A sheet of CdZnCl4 (+2% biaxial strain in its plane) was studied in optB88-vdW (remark: doubtful: the pseudopotential, basis or grid may have caused an error), where its wavenumber of the lowest-lying optical phonon at the Brillouin zone centre (negative if imaginary) equals -156.8 cm⁻¹.

2H-WS2 (space group P63/mmc) was studied in rev-vdW-DF2, where its theoretical VBM–CBM gap equals 0.97 eV. Experimentally, it has a band gap of 1.4 eV (layered van der Waals crystal, 300 K, ionic liquid-gated ambipolar transistor transfer curves).

Within r²SCAN+D3(BJ)-ATM, Ge2SiN4 (space group Cc) (-3% uniaxial strain along [010]) is found to have an average high-frequency dielectric constant of 4.940 and a polarization-averaged long-wavelength refractive index of 2.223.

Within GGA-PBE, Co2 Ge1 O7 W1 (space group Cm) (remark: doubtful: the gap is so narrow that the bands may be crossed or inverted) is found to have a theoretical VBM–CBM gap of 0.05 eV.

Within PET-OMat-S+D3(BJ) (machine-learned potential), O6 Pb1 Sr1 Ti1 Zr1 (space group F-43m) (biaxial ε$_{∥}$ = +2.4%, (001) plane) is found to have a volume of 13.7 Å³/atom.

ordered Ti$_{0.25}$Zr$_{0.75}$O$_{2}$ (space group Pmm2) was studied in DFT-LDA, where its volume equals 10.5 Å³/atom.

Within PBE0, CuIn2SbS2 (space group I-4m2) is found to have a theoretical E$_{g}$ (direct) of 1.022 eV.

Within DFT-LDA, S4 Se1 Te1 Zn6 (space group P3m1) (remark: doubtful: the gap is so narrow that the bands may be crossed or inverted) is found to have a theoretical VBM–CBM gap of 0.12 eV.

Within rev-vdW-DF2, H2 Se1 Si1 (space group P4/mmm) (remark: without LO-TO splitting) is found to have a maximum zone-center phonon frequency (no LO-TO splitting) of 1359 cm⁻¹.

Within r²SCAN, a sheet of Hf2Sn2TeS3Se4 is found to have a theoretical E$_{g}$ (direct) of 0.338 eV.

CoNiSn4 (space group R-3m) was studied in PET-OMat-S (machine-learned potential), where its enthalpy of formation equals -0.13 eV per atom.

Within GGA-PBE, Au1 Ga1 Se2 (space group P3m1) (under 2 GPa pressure) is found to have a unit-cell parameter a of 4.213 angstrom, a density of 6.869 g cm⁻³, a mean nearest-neighbour (NN) spacing of 2.487 angstrom, a smallest first-neighbour distance of gold of 2.496 angstrom, a longest center-to-vertex distance in the Au coordination polyhedron of 2.496 angstrom and a relative change in volume ΔV/V$_{0}$ of -4.320 %.